First-principles data

Within GGA-PBEsol, NbRuPtAl [I-4m2] is found to have a volume of 15 Å³ per atom.
Within DFT-LDA, cubic Sr$_{2}$HgGe (strontium mercury germanide) [Fm$\bar{3}$m, cubic] is found to have a volume of 27 Å³ per atom.
Within PET-OMAD-S (machine-learned potential), Cs2MgI3Br [Immm] is found to have a volume of 42 Å³ per atom.
Cr3Si-type RhNb$_{3}$ (+1% uniaxial strain along [110]) was studied in PET-OMat-S (machine-learned potential), where its volume equals 17 Å³ per atom. As measured, unstrained RhNb3 (Pm-3n) has a volume of 16.73 Å³/atom (diffraction).
Within r²SCAN, cubic Hf$_{3}$ZrO$_{8}$ (hafnium zirconium oxide) [P$\bar{4}$3m, cubic] is found to have a volume of 11 Å³ per atom.
tetragonal V-Pd compound V$_{8}$Pd [I4/mmm, tetragonal] was studied in GGA-PBEsol, where its volume equals 13 Å³ per atom.
orthorhombic Na$_{4}$AgI$_{5}$ (sodium silver iodide) [Immm, orthorhombic] was studied in GGA-PBEsol, where its volume equals 31 Å³ per atom.
hexagonal SrPt$_{3}$Si$_{2}$ (strontium platinum silicide) [P6/mmm, hexagonal] was studied in PET-MAD-S 1.6 (machine-learned potential), where its volume equals 18 Å³ per atom.
tetragonal CaCo$_{2}$Si$_{2}$ (calcium cobalt silicide) [I4/mmm, tetragonal] (+2.4% biaxial strain in the (001) plane) was studied in BEEF-vdW, where its volume equals 16 Å³ per atom.
Within vdW-DF, Cs2SnHgBr6 [R-3] (+2.4% biaxial strain in the (0001) plane) is found to have a volume of 39 Å³ per atom.
Within DFT-LDA, rock-salt indium phosphide [Fm$\bar{3}$m, cubic] is found to have a volume of 20 Å³ per atom. In experiments on InP (F-43m), the volume is 25.41 Å³/atom (diffraction).
Within TPSS, fluorite-type platinum dialuminide (+2.4% uniaxial strain along [111]) is found to have a volume of 17 Å³ per atom. Experiment gives unstrained PtAl2 (Fm-3m) a volume of 17.20 Å³/atom (diffraction).
Within OFR2, monoclinic MgCa$_{2}$TeO$_{6}$ [C2/m, monoclinic] is found to have a volume of 12 Å³ per atom.
Within r²SCAN+rVV10, monoclinic Hg$_{2}$Cd$_{4}$Se$_{2}$TeS$_{3}$ [C2, monoclinic] (at 4 GPa) is found to have a volume of 26 Å³ per atom.
rhombohedral yttrium scandate [R3c, rhombohedral] was studied in GGA-PBEsol, where its volume equals 13 Å³ per atom.
Within GGA-PBEsol, cubic Rh-Ga compound Rh$_{7}$Ga [Fm$\bar{3}$m, cubic] (+1.6% uniaxial strain along [001]) is found to have a volume of 14 Å³ per atom.